Calculated properties

## Fe12Tb5As7 [P4/mmm], double counting: fixed, bands: r2scan, kelvin: 600
r2SCAN+DMFT at 600 K with a fixed double counting, paramagnetic, with an assumed rate for phonons results
resistivity at 600 K by DMFT: 237 μΩ cm
paramagnet's Seebeck coefficient at 600 K by DMFT: -6 μV/K

## Si8C8H3 [P63]
r²SCAN results
formation energy: -0.25 eV per atom

## CsBrCl2 [P63/mmc], start: r²SCAN
G₀W₀@r2SCAN results
least direct gap by G0W0 from r2SCAN: 5.01 eV
excess of the least direct gap over the band gap by G0W0 from r2SCAN: 0.00 eV

## Hf7Ni3S14 [P-3]
GGA-PBEsol results
volume: 18.2 Å³ per atom

## SiTe2 [I-42d]
at 0 K, r2SCAN results
largest clamped Pockels coefficient r: 6.33 pm/V
clamped n³r in the best direction: 133.2 pm/V
largest clamped n³r over the permittivity along the field: 14.14 pm/V

## cubic ZrBaO3 [Pm-3m]
r2SCAN+rVV10 results
volume: 14.8 Å³ per atom
measured: volume 14.73 Å³/atom (diffraction)

## Nb4ZnS8 [F-43m]
r2SCAN+rVV10 results
formation energy: -1.22 eV per atom

## SF7B [Pnma]
r2SCAN+rVV10 results
density: 2.63 g/cm³
energy above competing phases: -33 meV/atom
cohesive energy: 4.12 eV/atom